With DFT-PBEsol, we obtain for tin germanide (Sn3Ge11) (No. 160) an elastic constant C33 of 122.0 GPa, an elastic constant C44 of 33.34 GPa, a Poisson's ratio (Hill average) of 0.247, a Vickers hardness (empirical estimate) of 5.441 GPa, a longitudinal speed of sound in a polycrystal of 4.452 km/s and a transverse speed of sound in a polycrystal of 2.581 km/s.
Calculations on Bi3SbTe4I4 (No. 156) with HSE06+D3(BJ) yield an elastic constant C33 of 37.54 GPa, an elastic constant C44 of 16.84 GPa, a highest zone-centre vibration of the computed cell of 172.1 cm⁻¹, an energy of mixing from BiTeI and SbTeI in the P3m1 structure of -0.716 meV/atom and a Poisson's ratio (Hill average) of 0.250.
With DFT-PBEsol, we obtain for CaAgAl6 intermetallic (No. 123) an elastic constant C33 of 110.8 GPa, an elastic constant C44 of 48.34 GPa, a Poisson's ratio (Hill average) of 0.290, a longitudinal speed of sound in a polycrystal of 5.972 km/s, a transverse speed of sound in a polycrystal of 3.249 km/s and an elastic Debye temperature of 399.8 K.
With DFT (LDA), we obtain for SnZrCl6 (R-3) an elastic constant C33 of 40.38 GPa, an elastic constant C44 of 18.02 GPa, a Poisson's ratio (Hill average) of 0.299, a longitudinal speed of sound in a polycrystal of 3.532 km/s, a transverse speed of sound in a polycrystal of 1.890 km/s and an elastic Debye temperature of 214.1 K.
Calculations on tungsten vanadium silicide (W2VSi2) (No. 127) with DFT-PBEsol yield an elastic constant C33 of 321.8 GPa, an elastic constant C44 of 158.7 GPa, a Poisson's ratio (Hill average) of 0.314, a longitudinal speed of sound in a polycrystal of 5.756 km/s, a transverse speed of sound in a polycrystal of 2.995 km/s and an elastic Debye temperature of 416.2 K.
With DFT-PBEsol, we obtain for Ti4InC2Se (No. 187) an elastic constant C33 of 288.3 GPa, an elastic constant C44 of 113.6 GPa, a Poisson's ratio (Hill average) of 0.198, a longitudinal speed of sound in a polycrystal of 7.077 km/s, a transverse speed of sound in a polycrystal of 4.342 km/s and an elastic Debye temperature of 593.8 K.
With DFT-PBEsol, we obtain for sodium thallium silver telluride (NaTlAg2Te2) (No. 164) an elastic constant C33 of 22.69 GPa, an elastic constant C44 of 12.89 GPa, a Poisson's ratio (Hill average) of 0.307, a longitudinal speed of sound in a polycrystal of 2.696 km/s, a transverse speed of sound in a polycrystal of 1.423 km/s and an elastic Debye temperature of 157.9 K.
Calculations on MgLaY (I4mm) with DFT-PBEsol yield an elastic constant C33 of 41.67 GPa, an elastic constant C44 of 38.49 GPa, a Drude plasma energy (mean over directions) of 2.842 eV, a Drude plasma energy (in the basal plane) of 3.114 eV, a Drude plasma energy (along c) of 2.200 eV and a resistivity times mean free path, ρλ (mean over directions) of 15.96 10⁻¹⁶ Ω m².
Calculations on sodium lithium yttrium antimonide (NaLi2YSb2) (No. 164) with DFT-PBEsol yield an elastic constant C33 of 66.83 GPa, an elastic constant C44 of 38.78 GPa, a Poisson's ratio (Hill average) of 0.172, a longitudinal speed of sound in a polycrystal of 4.411 km/s, a transverse speed of sound in a polycrystal of 2.777 km/s and an elastic Debye temperature of 324.3 K.
Calculations on scandium cobalt hydride (ScCoH6) (No. 166) with GAM yield an elastic constant C33 of 118.5 GPa, an elastic constant C44 of 19.45 GPa, a Poisson's ratio (Hill average) of 0.297, a longitudinal speed of sound in a polycrystal of 5.971 km/s, a transverse speed of sound in a polycrystal of 3.207 km/s and an elastic Debye temperature of 565.7 K.
Calculations on tantalum aluminum boride (Ta2AlB) (No. 194) with DFT-PBEsol yield an elastic constant C33 of 289.8 GPa, an elastic constant C44 of 151.6 GPa, a Poisson's ratio (Hill average) of 0.219, a longitudinal speed of sound in a polycrystal of 5.573 km/s, a transverse speed of sound in a polycrystal of 3.343 km/s and an elastic Debye temperature of 447.9 K.
With DFT-PBEsol, we obtain for hafnium zirconium vanadium nitride (HfZr2VN4) (No. 156) an elastic constant C33 of 544.7 GPa, an elastic constant C44 of 101.7 GPa, a Poisson's ratio (Hill average) of 0.285, a longitudinal speed of sound in a polycrystal of 7.159 km/s, a transverse speed of sound in a polycrystal of 3.928 km/s and an elastic Debye temperature of 588.9 K.
Calculations on Ca2Pt3Rh intermetallic (No. 166) with DFT-HSE06 yield an elastic constant C33 of 253.3 GPa, an elastic constant C44 of 64.73 GPa, a Poisson's ratio (Hill average) of 0.287, a longitudinal speed of sound in a polycrystal of 4.538 km/s, a transverse speed of sound in a polycrystal of 2.481 km/s and an elastic Debye temperature of 312.4 K.
With DFT-PBEsol, we obtain for WMoAl10 intermetallic (No. 149) an elastic constant C33 of 292.9 GPa, an elastic constant C44 of 110.0 GPa, a Poisson's ratio (Hill average) of 0.186, a longitudinal speed of sound in a polycrystal of 7.305 km/s, a transverse speed of sound in a polycrystal of 4.539 km/s and an elastic Debye temperature of 602.0 K.
With DFT-PBEsol, we obtain for LuCoIn5 intermetallic (No. 123) an elastic constant C33 of 134.3 GPa, an elastic constant C44 of 33.95 GPa, a Poisson's ratio (Hill average) of 0.293, a longitudinal speed of sound in a polycrystal of 3.787 km/s, a transverse speed of sound in a polycrystal of 2.049 km/s and an elastic Debye temperature of 246.7 K.
With DFT-PBEsol, we obtain for Cd2SeTe (I-42d) an elastic constant C33 of 57.83 GPa, an elastic constant C44 of 21.21 GPa, a Poisson's ratio (Hill average) of 0.357, a longitudinal speed of sound in a polycrystal of 3.388 km/s, a transverse speed of sound in a polycrystal of 1.596 km/s and an elastic Debye temperature of 170.1 K.
With DFT-PBEsol, we obtain for Ta3HfV2C6 (P4mm) an elastic constant C33 of 689.9 GPa, an elastic constant C44 of 178.9 GPa, a Poisson's ratio (Hill average) of 0.215, a longitudinal speed of sound in a polycrystal of 7.146 km/s, a transverse speed of sound in a polycrystal of 4.308 km/s and an elastic Debye temperature of 647.3 K.
With DFT-PBEsol, we obtain for In6P3NSb2 (No. 156) an elastic constant C33 of 115.1 GPa, an elastic constant C44 of 21.34 GPa, a Poisson's ratio (Hill average) of 0.326, a Vickers hardness (empirical estimate) of 3.491 GPa, a longitudinal speed of sound in a polycrystal of 4.052 km/s and a transverse speed of sound in a polycrystal of 2.061 km/s.
With rVV10, we obtain for Te4AsP3I4 (No. 156) an elastic constant C33 of 36.83 GPa, an elastic constant C44 of 14.19 GPa, a highest zone-centre vibration of the computed cell of 270.0 cm⁻¹, an energy of mixing from TeAsI and TePI in the P3m1 structure of -0.877 meV/atom and a Poisson's ratio (Hill average) of 0.263.
With DFT-PBEsol, we obtain for SrCo2Al9 intermetallic (No. 191) an elastic constant C33 of 161.2 GPa, an elastic constant C44 of 74.03 GPa, a Poisson's ratio (Hill average) of 0.216, a longitudinal speed of sound in a polycrystal of 6.908 km/s, a transverse speed of sound in a polycrystal of 4.159 km/s and an elastic Debye temperature of 530.1 K. In the lab, SrCo2Al9 (P6/mmm) shows a Debye temperature of 436 K (calorimetric, relaxation calorimetry).
Calculations on BiSbSSe2 (No. 156) with DFT (LDA) yield an elastic constant C33 of 46.63 GPa, an elastic constant C44 of 8.21 GPa and a Poisson's ratio (Hill average) of 0.314.
Calculations on TiSnTe4 (P3m1) with HSE06+D3(BJ) yield an elastic constant C33 of 49.52 GPa, an elastic constant C44 of 12.63 GPa and a Poisson's ratio (Hill average) of 0.288.
With HSE06+D3(BJ), we obtain for HfSnSe2Te2 (P-3m1) an elastic constant C33 of 53.15 GPa, an elastic constant C44 of 17.75 GPa and a Poisson's ratio (Hill average) of 0.233.
With rVV10, we obtain for ReMo3S4Se2Te2 (No. 156) an elastic constant C33 of 55.77 GPa, an elastic constant C44 of 14.10 GPa and a Poisson's ratio (Hill average) of 0.280.